Simulation summary

PBE gives Ce1 In1 Pt1 (space group P6̄2m) a largest atomic moment of 0.43 μB, a magnetisation of 0.00 T, a size of the spin polarisation at Fermi level of 0.0 % and a lead of parallel spins over the best other order of -2 meV per magnetic atom.

Measurements on SnS (Pnma) find a band gap of 1.16 eV (orthorhombic (GeS-type, Pnma), single crystal, 20 K, x-polarised optical absorption). HSE06 predicts that α-SnS (space group Pnma) has a computed band gap of 1.4 eV.

r2SCAN predicts that Li1 O8 V4 (space group I4̄m2) has an energy of formation of -2.5 eV per atom.

PBE gives Mn2 Na1 O4 (space group C2/m) a density of 4.09 g/cm³, a cohesive energy of 4.78 eV/atom and a states at Fermi level of 0.52 per eV per atom.

r2SCAN+U gives Cr1 F4 V1 (space group C2/m) a net moment of 0.0 μB per atom.

r2SCAN+rVV10 gives As4 S3 Se2 (space group P2₁/m) a volume of 26 Å³ per atom.

r2SCANh predicts that Sr2ZrTiO6 (space group Fm-3m) has a net moment of 0.0 μB per atom.

r2SCAN gives Pd2 Rh1 Se6 (space group R3̄) a computed band gap of 0.0 eV.